compound & space group & observed & functional & volume [Å³ per atom] \\
\hline
Cu3 Ga1 In2 Se6 & C2 & - & HSE06 & 24 \\
Cd1 In1 Sb1 Te1 & Pmn2$_1$ & - & r²SCAN+rVV10 & 35 \\
Ge4 Li1 Ru1 & I4/mcm & - & r2SCAN & 16 \\
Al2 S4 Zn1 & I-4 & Al2 S4 Zn1 (Fd-3m): volume 17.88 Å³/atom (diffraction) & r²SCAN+rVV10 & 21 \\